Computed values

Q: What does DFT (PBEsol) give for La2S2HF [P-6m2] (remark: without LO-TO splitting)?
A: The highest zone-center phonon is 1013 cm-1.

Q: What does PBEsol+D3(BJ) give for LuOH [F4̄3m] (remark: without LO-TO splitting)?
A: The highest zone-center phonon is 1136 cm-1.

Task: estimate the DFT (PBEsol) result for Nb₈Fe [I4/mmm] (remark: without LO-TO splitting).
Answer: highest zone-center phonon 236 cm-1

Q: What does PET-MAD-S 1.6 (machine-learned potential) give for HfZr₂Ag [P4/mmm] (remark: without LO-TO splitting)?
A: The highest zone-center phonon is 160 cm-1.

Task: estimate the DFT (PBEsol) result for A-type La₂O₃ (+1% [112̄0] uniaxial strain) (remark: without LO-TO splitting).
Answer: highest zone-center phonon 439 cm-1
In the lab, unstrained La2O3 (P-3m1) shows a highest zone-centre phonon of 408 cm⁻¹ (single crystal, Raman spectroscopy).

Q: What does rVV10 give for C₃S₈ [P1̄] (at 1 GPa) (remark: without LO-TO splitting)?
A: The highest zone-center phonon is 1396 cm-1.

Task: estimate the PET-MAD-S 1.6 (machine-learned potential) result for Na₄SrAs₂ [R3̄m] (remark: without LO-TO splitting).
Answer: highest zone-center phonon 232 cm-1

Q: What does MACE-MPA-0 (machine-learned potential) give for CrRhGa [P3m1] (remark: without LO-TO splitting)?
A: The highest zone-center phonon is 220 cm-1.